At the DFT (PBE) level, B2 ScPt (Pm-3m) shows a mean atomic volume of 18.0 Å³ per atom. Experiment gives it a volume of 17.48 Å³/atom (diffraction).
At the DFT (PBEsol) level, SrSn2Si2 (P-3m1) (on the lattice of SrAl2Si2) shows a c-axis resistivity scaling figure of merit (ρ_0λ) of 12.37 10⁻¹⁶ Ω m².
According to PET-OMAD-S (machine-learned potential), WZ InP has an elastic constant C44 of 26.57 GPa, a polycrystalline Poisson's ratio ν (Hill average) of 0.295, an empirical Vickers hardness estimate of 4.548 GPa, a speed of sound (longitudinal, polycrystalline) of 4.663 km/s, a transverse acoustic velocity v_T in polycrystalline form of 2.515 km/s and a Debye temperature Θ_D from the average sound velocity of 284.3 K. When InP (F-43m) is measured, the Poisson's ratio is 0.36, the nanoindentation hardness is 6.41 GPa and the transverse speed of sound is 3.1 km/s. When InP (zincblende, F-43m) is measured, the longitudinal speed of sound is 5.13 km/s (300 K) and the Debye temperature is 321 K (0 K).
According to r2SCAN meta-GGA, Sn₂Li₅ (R-3m) has a calculated E_g of 0.00 eV.
At the PET-OMAD-S (machine-learned potential) level, BiSnK (P6₃mc) shows a mean atomic volume of 37.6 Å³ per atom.
At the PBE+rVV10L level, alpha-Mg (remark: without LO-TO splitting) shows a maximum zone-center phonon frequency (no LO-TO splitting) of 254 1/cm. Experiment gives Mg (P63/mmc) a highest zone-centre phonon of 7.23 THz (hcp, 290 K, Γ3+ mode, from force-constant fit to measured phonon data).
At the spline MEAM (force field) level, Mo (+1.6% biaxial strain in the (001) plane, other dimensions held) shows a ΔE vs. the undeformed cell of 13.95 meV atom⁻¹ and a direction-averaged in-plane stress σ_ip (positive for tension) of 8.550 GPa.
According to PET-OMAD-S (machine-learned potential), Bi₂Mg₂Ca (P-3m1) (at 4 GPa) (remark: without LO-TO splitting) has a maximum zone-center phonon frequency (no LO-TO splitting) of 253 1/cm.